First-principles data

| Formula | Space group | System | Theory | Result | experimental value |
|---|---|---|---|---|---|
| IrAuGe2 | Pmn2_1, no. 31 | - | PBE | a 3.782 Å; lattice constant b 5.862 Å; unit-cell edge length c 6.234 Å; D_calc 12.84 g cm⁻³; ⟨dNN⟩ 2.506 Å | - |
| Mg2CaHgO4 | R3m | at 10 GPa | PBE+D3(BJ) | a 3.118 Å; unit-cell edge length c 31.29 Å; D_calc 6.681 g cm⁻³; ⟨dNN⟩ 2.180 Å; shortest bond length from O to its first coordination sphere 2.085 Å; longest center-to-vertex distance in the O coordination polyhedron 2.385 Å | - |
| monoclinic In2Ge2O7 | - | pressure: 5 GPa | PBE | a 6.704 Å; lattice constant b 8.807 Å; unit-cell edge length c 4.951 Å; D_calc 5.653 g cm⁻³; ⟨dNN⟩ 1.823 Å | In2Ge2O7 (C2/m): a = 6.647, b = 8.773, c = 4.918 Å (300 K, X-ray diffraction, on the paper's own axes) |
| Li2TaNbO6 | P4/m, no. 83 | pressure: 5 GPa | PBE | a 5.353 Å; unit-cell edge length c 3.912 Å; D_calc 5.685 g cm⁻³; ⟨dNN⟩ 2.044 Å; shortest bond length from Ta to its first coordination sphere 1.956 Å; longest center-to-vertex distance in the Ta coordination polyhedron 1.982 Å | - |
| Ta2NbCo9 | P-3m1, no. 164 | pressure: 2.5 GPa | r²SCAN | a 5.078 Å; unit-cell edge length c 6.220 Å; D_calc 11.78 g cm⁻³; ⟨dNN⟩ 2.538 Å; shortest bond length from Nb to its first coordination sphere 2.538 Å; longest center-to-vertex distance in the Nb coordination polyhedron 2.539 Å | - |
| Pd2Ni2SiGe3 | Pm, no. 6 | - | PBE | a 5.646 Å; lattice constant b 3.470 Å; unit-cell edge length c 6.051 Å; D_calc 8.071 g cm⁻³; ⟨dNN⟩ 2.395 Å; interaxial angle β in the conventional cell 90.34 deg | - |
| NbTi3Si4 | Pmmm, no. 47 | - | PBEsol | a 3.549 Å; lattice constant b 4.312 Å; unit-cell edge length c 7.568 Å; D_calc 5.002 g cm⁻³; ⟨dNN⟩ 2.585 Å; shortest bond length from Si to its first coordination sphere 2.566 Å | - |
| Pb2ZrTiO6 | I4mm | +1.5% uniaxial strain along [001] | PBE | a 5.682 Å; unit-cell edge length c 8.790 Å; D_calc 7.601 g cm⁻³; ⟨dNN⟩ 2.048 Å; shortest bond length from Ti to its first coordination sphere 1.795 Å; longest center-to-vertex distance in the Ti coordination polyhedron 1.990 Å | - |
| Hf3ZrO8 | Amm2 | - | PBE | a 3.598 Å; lattice constant b 7.192 Å; unit-cell edge length c 10.48 Å; D_calc 9.239 g cm⁻³; ⟨dNN⟩ 2.066 Å; shortest bond length from O to its first coordination sphere 2.062 Å | - |
| wurtzite HgS | P6_3mc, no. 186 | - | PBE | a 4.246 Å; unit-cell edge length c 6.931 Å; D_calc 7.141 g cm⁻³; ⟨dNN⟩ 2.596 Å | HgS (cinnabar, P3121): density = 8.12 g/cm³ (293 K) |
| La2WO6 | P212121 | -1% uniaxial strain along [010] | r²SCAN | a 5.492 Å; lattice constant b 9.329 Å; unit-cell edge length c 10.41 Å; D_calc 6.947 g cm⁻³; ⟨dNN⟩ 2.029 Å; shortest bond length from La to its first coordination sphere 2.353 Å | - |
| AuTlSe2 | I-4m2, no. 119 | under biaxial strain of -1% in the (001) plane | r²SCAN | a 3.739 Å; unit-cell edge length c 14.71 Å; D_calc 9.036 g cm⁻³; ⟨dNN⟩ 2.716 Å; shortest bond length from Se to its first coordination sphere 2.519 Å; longest center-to-vertex distance in the Se coordination polyhedron 2.519 Å | - |
| Mn3AuZn2 | Cmmm, no. 65 | - | PBEsol | a 3.844 Å; lattice constant b 11.59 Å; unit-cell edge length c 3.729 Å; D_calc 9.852 g cm⁻³; ⟨dNN⟩ 2.652 Å | - |
| W3MoS5Se3 | Pm, no. 6 | - | PBE+D3(BJ) | a 5.534 Å; lattice constant b 3.197 Å; unit-cell edge length c 12.38 Å; D_calc 7.918 g cm⁻³; ⟨dNN⟩ 2.436 Å; interaxial angle β in the conventional cell 90.03 deg | - |
| DyCr5Fe2Cu5 | Imm2, no. 44 | - | PBE | a 4.818 Å; lattice constant b 8.400 Å; unit-cell edge length c 8.501 Å | - |
| zinc-blende SiGe | F-43m, no. 216 | - | r²SCAN | a 5.545 Å; D_calc 3.924 g cm⁻³; ⟨dNN⟩ 2.401 Å; shortest bond length from Ge to its first coordination sphere 2.401 Å; longest center-to-vertex distance in the Ge coordination polyhedron 2.401 Å | - |